Calculated properties

H2 S6 Ta1 V1 in R3, rhombohedral by SevenNet-l3i5 (machine-learned potential) (remark: doubtful: it includes the strain energy of another functional's geometry) -> ΔH_f -0.30 eV per atom
Al4 Co2 Sm5 in Pbam, orthorhombic by DFT (PBE) -> lattice parameter along the a axis 7.828 Å, b lattice parameter 17.57 Å, lattice constant c 3.604 Å
C2 Ge1 Re4 Si1 Y2 in Amm2, orthorhombic, (001)-plane biaxial strain: -1.2% by r2SCAN meta-GGA -> mean atomic volume 15.6 Å^3/atom
Hf2 Mn4 V1 W1 in R-3m, rhombohedral, at the lattice parameters of Ti2VWMn4 by AM05 -> N(E) within ~0.2 eV of E_F 0.589 states/eV per atom
Ge1 O6 Ti1 Zn2 in R3, rhombohedral by rigid-ion Morse (force field) -> mean atomic volume 10.0 Å^3/atom
zinc-blende SiGe in F-43m by DFT (PBEsol) -> arithmetic mean of the Voigt and Reuss shear moduli 57.49 GPa, Young's modulus (Voigt–Reuss–Hill average) 139.5 GPa, ΔE (vs. P3m1 phase) -0.70 meV per atom, polycrystalline Poisson's ratio ν (Hill average) 0.213, estimated Vickers hardness (empirical correlation) 8.681 GPa
α-BeCl2 in Ibam, +1% biaxial strain in the (100) plane by DFT-LDA -> reciprocal of the direction-averaged inverse hole effective mass 2.977 mₑ
CSi7 in Amm2 by r2SCAN meta-GGA -> density 2.485 g/cm³, mean nearest-neighbour distance 2.143 Å, lattice parameter along the a axis 3.646 Å, b lattice parameter 7.356 Å, lattice constant c 10.39 Å, ⟨d⟩ from the C site to its 4 NNs 2.064 Å
Pb1 Se2 Ta1 in P-6m2, hexagonal by PW91 -> ΔH_f -0.68 eV per atom
Mg1 S1 Se1 Zn1 in P3m1, trigonal by CHGNet 0.3.0+D3(BJ) (machine-learned potential) -> arithmetic mean of the Voigt and Reuss shear moduli 10.28 GPa, Young's modulus (Voigt–Reuss–Hill average) 29.07 GPa, C11 73.18 GPa, C12 50.52 GPa, C13 44.15 GPa, C33 84.77 GPa
LiScNbS4 in P2/m by DFT (PBEsol) -> N(E) within ~0.2 eV of E_F 0.315 states/eV per atom
ordered Mg0.25Zn0.75O in Amm2, orthorhombic by DFT (PBEsol) -> calculated energy band gap 1.11 eV [expt.: Mg0.25Zn0.75O (alloy, P63mc): band gap = 3.83 eV (film, optical absorption)]
Hf1 O6 Sn1 Sr2 in P4/mmm, tetragonal by HSE06@PBE -> calculated minimum direct band gap 4.829 eV
Mo3 Re1 S8 in P-6m2, hexagonal, (0001)-plane biaxial strain: +1.5% by PBE+D3(BJ) -> mean atomic volume 17.6 Å^3/atom
Al1 As1 In1 P1 in Pmm2, orthorhombic by PBEsol+D3(BJ) -> electron effective mass 0.30 mₑ
ordered NiGe0.25Si0.75 in P2_1, monoclinic, under an applied pressure of 10 GPa by DFT (PBEsol) -> N(E) within ~0.4 eV of E_F 0.372 states/eV per atom
GaAl2PAs2 in P3m1, -1.2% biaxial strain in the (0001) plane by DFT (PBEsol) -> mean atomic volume 21.6 Å^3/atom
TaW2ZrS8 in Pmm2 by PBE+D3(BJ) -> ΔH_f -1.07 eV per atom
V3Zn in Pmm2 by vdW-DF-cx -> mean atomic volume 13.2 Å^3/atom
Fe1 H1 S2 in Cmcm, orthorhombic by r2SCAN meta-GGA (remark: doubtful) -> N(E) within ~0.4 eV of E_F 0.602 states/eV per atom
NaCrP2S7 in C2 by DFT (PBE) (remark: doubtful) -> reciprocal of the direction-averaged inverse hole effective mass 3.295 mₑ
Ag2 Ga3 in P-3m1, trigonal, at the lattice parameters of Ni2Ga3 by DFT (PBE) -> mean nearest-neighbour distance 2.388 Å, ⟨d⟩ from the Ag site to its 11 NNs 2.593 Å
ZnCdO2 in P4/mmm, +2.4% biaxial strain in the (100) plane by DFT-LDA -> mean atomic volume 11.4 Å^3/atom
Pd1 Pt1 Si1 in F-43m, cubic, (001)-plane biaxial strain: +3%, cell clamped out of plane by PET-MAD-S 1.6 (machine-learned potential) -> energy relative to the unstrained structure 29.87 meV per atom, average in-plane normal stress (+ tensile, − compressive) 9.722 GPa
Ge4 Mn1 Se2 Te3 in I4mm, tetragonal by PET-OMat-S (machine-learned potential) -> ΔH_f -0.12 eV per atom
manganese ditelluride (MnTe2) in Pa-3, cubic by rev-vdW-DF2 -> lattice parameter along the a axis 6.599 Å, density 7.168 g/cm³, mean nearest-neighbour distance 2.716 Å, shortest Mn–X distance (X any atom) 2.716 Å [expt.: a = 6.95 Å (C2 (pyrite type), diffraction), density = 6.15 g/cm³ (from lattice constant)]
As1 Ga3 In1 P3 in P3m1, trigonal by GFN1-xTB (tight binding) -> bulk elastic modulus 69 GPa
Fe1 Ni9 Pt2 in Cmmm, orthorhombic, (001)-plane biaxial strain: +3% by DFT (PBE) -> N(E) within ~0.4 eV of E_F 1.311 states/eV per atom, spin polarization around the Fermi energy -57.43 %, maximum local spin moment 2.922 μ_B, energy relative to the unstrained structure 13.03 meV per atom, average in-plane normal stress (+ tensile, − compressive) 5.567 GPa
Ba3Sn2O7 in I4/mmm by optB88-vdW -> mean atomic volume 15.7 Å^3/atom
Ba2 Bi1 O6 Ta1 in Pmm2, orthorhombic by vdW-DF-C09 -> electron effective mass 1.13 mₑ
Al3 B1 Sb4 in Pmm2, orthorhombic, under an applied pressure of 4.5 GPa by r2SCAN meta-GGA -> N(E) within ~0.2 eV of E_F 0.331 states/eV per atom
Eu1 Se4 V1 in I4_1/amd, tetragonal by DFT (PBEsol) -> density 5.120 g/cm³, mean nearest-neighbour distance 2.364 Å, lattice parameter along the a axis 9.459 Å, lattice constant c 7.523 Å, average first-shell bond length around the Se site 2.244 Å